Crystal; Symmetry; Case; Functional; Remark; Result; measured
HfTaGeO₆; Imm2; at p = 15 GPa; PET-OMat-S (machine-learned potential); -; mean atomic volume 9.9 A^3/atom; -
Cs₄BaBr₆; R3̄c; +3.6% strain along the [112̄0] axis, no transverse cell relaxation; HSE06@PBE; -; calculated band gap E_g 5.29 eV; -
strontium chloride; Pnnm; -; SevenNet-l3i5 (machine-learned potential); doubtful; ΔH_f -2.51 eV atom⁻¹; SrCl2 (Fm-3m): formation enthalpy = -829 kJ/mol (298 K)
Ni3Cu3Sn2; Pmm2; -1% biaxial strain in the (001) plane; GGA-PBE; doubtful; ε_zz (z normal to the (001) plane) 1.408 %; -
PbZn₃SeSTe₂; Cm; -; GGA-PBEsol; -; ΔH_f -0.41 eV atom⁻¹; -
CaMg₃H₈; Immm; at p = 4.5 GPa; GGA-PBEsol; -; mean atomic volume 10.3 A^3/atom; -
OsCoSb₄; P2/m; under biaxial strain of +2% in the (001) plane; DFT-LDA; -; "unit-cell parameter a 5.856 Å; b-axis length 3.307 Å; cell length c 6.434 Å; theoretical density 9.809 g/cm³; average nearest-neighbor distance ⟨d_NN⟩ 2.539 Å; shortest Sb–neighbor distance in the first coordination shell 2.500 Å"; -
Ta₂Nb₃As₅; R3̄m; -; r2SCAN meta-GGA; -; mean atomic volume 18.3 A^3/atom; -
LiLu4InS8; F-43m; -; HSE06 hybrid DFT; -; calculated min. direct gap 1.802 eV; -
ScVI₆; P3̄1m; -; HSE06 hybrid DFT; -; largest atomic spin magnetic moment 2.100 μ_B; -
ScFeO₃; R3̄; keeping the GaFeO₃ lattice; WC; -; total magnetic moment per atom 0.00 μB per atom; -
pyrite-type PtBi2; Pa-3; -; r2SCAN meta-GGA; -; mean atomic volume 25.9 A^3/atom; volume = 25.08 Å³/atom (diffraction)
TiTaWN₃; Pm; -; rev-vdW-DF2; -; ΔH_f -1.36 eV atom⁻¹; -
PbZrO3; Amm2; -0.8% biaxial strain in the (001) plane; LAK; -; calculated min. direct gap 3.514 eV; -
TaNb₃Sb₄; Cm; -; r2SCAN meta-GGA; -; calculated band gap E_g 0.00 eV; -
BaSb₂Te₄; -; two-dimensional crystal; GLLB-SC; -; conduction-band effective mass 0.14 m0; -